Calculated properties

In the lab, B1 Co3 (Pnma) shows an ordered moment of 1.116 μB (for Co, saturation magnetization). With HISS, we obtain for B1 Co3 (I-42m) a DOS near EF (about ±0.4 eV) of 0.157 states/eV per atom, a spin polarization near the Fermi level of 5.39 % and a max. atomic spin moment ms of 1.955 Bohr magnetons.
Calculations on Cu3 Li1 (Pm-3m) with WC yield a DOS near EF (about ±0.4 eV) of 0.296 states/eV per atom.
With HISS, we obtain for Mo6PtGa (Pm-3) (remark: doubtful: the average over energy may be far from the value at the Fermi level itself, and can even change the other way) a DOS near EF (about ±0.4 eV) of 0.470 states/eV per atom.
Calculations on N substituting for C (site 2 of 2) in Ti4GaC3 (P63/mmc) (16.7% N) with vdW-DF2 yield a DOS near EF (about ±0.4 eV) of 0.339 states/eV per atom.
With PBEsol+D3, we obtain for Bi2Sb3GaTe9 (Cm) a DOS near EF (about ±0.4 eV) of 0.181 states/eV per atom.
With r²SCAN, we obtain for a neutral Sn-on-Au antisite (site 3 of 3) in Pd7Au6Sn3 (P4/mmm) (32-atom cell) a DOS near EF (about ±0.4 eV) of 0.331 states/eV per atom.
With PBEsol, we obtain for C3 N3 Si2 Ti8 (P-3m1) a DOS near EF (about ±0.4 eV) of 0.310 states/eV per atom, a Voigt–Reuss–Hill shear modulus of 159.4 GPa, a Hill Young's modulus EH of 385.9 GPa, an elastic stiffness c11 of 418.4 GPa, an elastic stiffness c12 of 120.6 GPa and an elastic stiffness c13 of 127.2 GPa.
With HSE06, we obtain for Pb replacing Ge in Cu2Sb-type MnAlGe (on 1 of 8 sublattice sites) a DOS near EF (about ±0.4 eV) of 0.296 states/eV per atom, a spin polarization near the Fermi level of -14.80 %, a net spin magnetization integrated over the cell of 29.14 Bohr magnetons and a max. atomic spin moment ms of 3.954 Bohr magnetons.
Calculations on Au1 Mg4 Pd1 Pt2 (R-3m) with HSE06 yield a DOS near EF (about ±0.4 eV) of 0.272 states/eV per atom.
With WC, we obtain for Ba1 Co1 Ga6 (P4/mmm) a DOS near EF (about ±0.4 eV) of 0.505 states/eV per atom.
With PBEsol, we obtain for Ba1 In1 Mg1 Sr1 (F-43m) a DOS near EF (about ±0.4 eV) of 0.778 states/eV per atom.
With r2SCAN-L, we obtain for a neutral Te-on-In antisite in In2 Se1 Te1 (R-3m) (cell size N_atoms = 28) a DOS near EF (about ±0.4 eV) of 0.450 states/eV per atom.
With r²SCAN, we obtain for a neutral In-on-Pd antisite (site 3 of 5) in In1 Pd12 Sb3 (P4/mmm) (cell size N_atoms = 32) a DOS near EF (about ±0.4 eV) of 0.502 states/eV per atom.
With MS0, we obtain for Ga2 Hf1 Zr1 (C2) a DOS near EF (about ±0.4 eV) of 0.573 states/eV per atom.
Calculations on Fe6CoPtNi4 (Cm) with HSE06 (remark: doubtful: the cells may be in different spin or electronic states, so their differences needn't come from the stated change) yield a DOS near EF (about ±0.4 eV) of 0.359 states/eV per atom, a spin polarization near the Fermi level of -40.47 % and a max. atomic spin moment ms of 3.377 Bohr magnetons.
With HSE06, we obtain for a neutral Bi-on-Te antisite (site 2 of 2) in Ag5 Bi1 Te6 (C2/m) (cell size N_atoms = 36) (remark: doubtful: the cells may differ in a second way, such as a distortion that only some of them made, so their differences needn't come from the stated change) a DOS near EF (about ±0.4 eV) of 0.415 states/eV per atom.
Calculations on Co replacing Mn (next to 2 Fe and 6 Mn) in Fe4 Mn3 (Fmm2) (dopant: Co, 16.7%) with WC (remark: doubtful) yield a DOS near EF (about ±0.4 eV) of 1.109 states/eV per atom, a spin polarization near the Fermi level of 40.16 %, a net spin magnetization integrated over the cell of 24.19 Bohr magnetons and a max. atomic spin moment ms of 2.373 Bohr magnetons.
Calculations on Ca3 Hf2 N6 Ta1 (C2/m) with SOGGA yield a DOS near EF (about ±0.4 eV) of 0.153 states/eV per atom.
With PBEsol, we obtain for a neutral Mg-on-Au antisite in Au2 In1 Mg7 (I4/mmm) (cell size N_atoms = 50) a DOS near EF (about ±0.4 eV) of 0.376 states/eV per atom.
With r²SCAN, we obtain for a neutral O interstitial in CoPt5 (Amm2) (36-atom cell) a DOS near EF (about ±0.4 eV) of 0.984 states/eV per atom, a spin polarization near the Fermi level of -17.70 % and a max. atomic spin moment ms of 2.330 Bohr magnetons.
With PBEsol, we obtain for Ge replacing In in Bi5 In1 La2 (Cmmm) (on 1 of 4 sublattice sites) a DOS near EF (about ±0.4 eV) of 0.571 states/eV per atom.
Calculations on In replacing Sn in Cd1 S2 Sn1 (P4/mmm) (on 1 of 8 sublattice sites) with r2SCAN+rVV10 yield a DOS near EF (about ±0.4 eV) of 0.150 states/eV per atom.
Calculations on a neutral La monovacancy (next to 3 Bi and 3 Te) in Bi3 La8 Se1 Te4 (R-3m) (cell size N_atoms = 32) with r2SCAN+D3(BJ) yield a DOS near EF (about ±0.4 eV) of 0.467 states/eV per atom.
Calculations on As replacing Ni (11-fold site) in Ge1 Ni2 (P6_3/mmc) (on 1 of 24 sublattice sites) with HSE06 yield a DOS near EF (about ±0.4 eV) of 0.316 states/eV per atom.